First-principles data

Experiment gives CoZr (Pm-3m) a volume of 16.09 Å³/atom (diffraction). We ran DFT (PBE) on B2 CoZr (Pm3̄m, no. 221) and found that its volume is 16 Å³ per atom.

We ran vdW-DF2 on ordered MoS₁.₂₅Se₀.₇₅ (Cm, no. 8) ((100) in-plane biaxial strain of -3.6%) and found that its volume is 20 Å³ per atom.

When TaSbO₅ (Pmc2₁, no. 26) is calculated with PET-MAD-S 1.6 (machine-learned potential), the volume is 15 Å³ per atom.

We ran DFT (PBE) on Ni₂CoRuSi₈ (P2/m, no. 10) (under an applied pressure of 2.5 GPa) and found that its volume is 13 Å³ per atom.

We ran PET-OMat-S (machine-learned potential) on ordered W₀.₅Mo₀.₅O₃ (Pmma, no. 51) ((100) in-plane biaxial strain of -2%) and found that its volume is 14 Å³ per atom.

When MgZnO2 (P3m1) (P3m1 order with 33% unlike pairs) is calculated with DFT (PBE), the volume is 12 Å³ per atom.

When Ti₃PbBa₂O₉ (P4/mmm, no. 123) is calculated with MACE-MPA-0+D3(BJ) (machine-learned potential), the volume is 13 Å³ per atom.

We ran PET-OMat-S (machine-learned potential) on Ni₆CoMn (P4/mmm, no. 123) ((001) in-plane biaxial strain of +0.8%) and found that its volume is 11 Å³ per atom.

We ran DFT (PBEsol) on Ba2SrTi3O9 (P4mm) (+3% biaxial strain in the (100) plane) and found that its volume is 13 Å³ per atom.

As measured, SiO2 (P3221) has a volume of 12.56 Å³/atom (diffraction). We ran Vashishta (force field) on α-quartz SiO2 (P3221) and found that its volume is 13 Å³ per atom.

When HfTi3N2 (Pmn21) (-1.2% biaxial strain in the (001) plane) is calculated with DFT (PBEsol), the volume is 13 Å³ per atom.

When Cu₅AgCl₆ (P3m1, no. 156) (-1.5% [112̄0] uniaxial strain) is calculated with PET-OMat-S+D3(BJ) (machine-learned potential), the volume is 20 Å³ per atom.

We ran r2SCAN meta-GGA on ordered Zr₀.₅Hf₀.₅C (R3̄m, no. 166) and found that its volume is 13 Å³ per atom.

We ran DFT (PBEsol) on SnCd₂GeAs₄ (Aem2, no. 39) and found that its volume is 27 Å³ per atom.

Measurements on BaLiB3S6 (Cc) find a volume of 22.00 Å³/atom (diffraction). We ran DFT (PBE) on BaLiB₃S₆ (Cc, no. 9) and found that its volume is 23 Å³ per atom.

We ran PBE+U on Ba4Ni6MoO16 (Fmm2) and found that its volume is 18 Å³ per atom.

When Al₂Ga₂PAs₃ (P4̄m2, no. 115) is calculated with DFT (PBE), the volume is 23 Å³ per atom.

When ordered Sn₀.₅Si₀.₅O₂ (P2, no. 3) is calculated with r2SCAN meta-GGA, the volume is 14 Å³ per atom.

Experiment gives Mg3Sb2 (P-3m1) a volume of 26.18 Å³/atom (diffraction). We ran PET-MAD-S 1.6 (machine-learned potential) on alpha-Mg₃Sb₂ and found that its volume is 26 Å³ per atom.

Experiment gives YAs (Fm-3m) at ambient pressure a volume of 24.21 Å³/atom (diffraction). We ran DFT (PBEsol) on rock-salt YAs (Fm3̄m, no. 225) (under an applied pressure of 3 GPa) and found that its volume is 23 Å³ per atom.

We ran PBE+D3(BJ) on InGaTe2 (R3m) and found that its volume is 32 Å³ per atom.

When Co₁₀Os₃Tm₂ (P4/mbm, no. 127) is calculated with DFT (PBE), the volume is 14 Å³ per atom.

When PtPdS₂ (Pmmm, no. 47) (Pmmm ordering, 33% unlike pairs) is calculated with MACE-MPA-0 (machine-learned potential), the volume is 19 Å³ per atom.

Experiment gives InSb (F-43m) a volume of 33.98 Å³/atom (diffraction). When zinc-blende InSb is calculated with DFT (PBE), the volume is 37 Å³ per atom.

When LaB₂ (I4/mmm, no. 139) is calculated with PW91, the volume is 19 Å³ per atom.

In the lab, unstrained NiSn (P63/mmc) shows a volume of 18.18 Å³/atom (diffraction). When NiSn (Pnma) (-1.5% uniaxial strain along [001]) is calculated with DFT (PBEsol), the volume is 16 Å³ per atom.

We ran PET-OMat-S (machine-learned potential) on PtRu₃ (Pmm2, no. 25) (+0.8% [010] uniaxial strain) and found that its volume is 14 Å³ per atom.

We ran DFT (PBE) on Tb2FeZn8 (P4/mmm) and found that its volume is 19 Å³ per atom.

When ZnCd₂MgS₄ (P3m1, no. 156) (+1.6% [112̄0] uniaxial strain) is calculated with PET-OMat-S (machine-learned potential), the volume is 24 Å³ per atom.

As measured, AlFe (Pm-3m) has a volume of 12.32 Å³/atom (diffraction). We ran EAM (force field) on AlFe (Pm3̄m, no. 221) and found that its volume is 13 Å³ per atom.

In the lab, BaF2 (Fm-3m) shows a volume of 19.86 Å³/atom (diffraction). We ran PW91 on cubic BaF₂ (Fm3̄m, no. 225) and found that its volume is 20 Å³ per atom.

When OsZnSrO₄ (I4mm, no. 107) is calculated with PET-OMat-S (machine-learned potential), the volume is 13 Å³ per atom.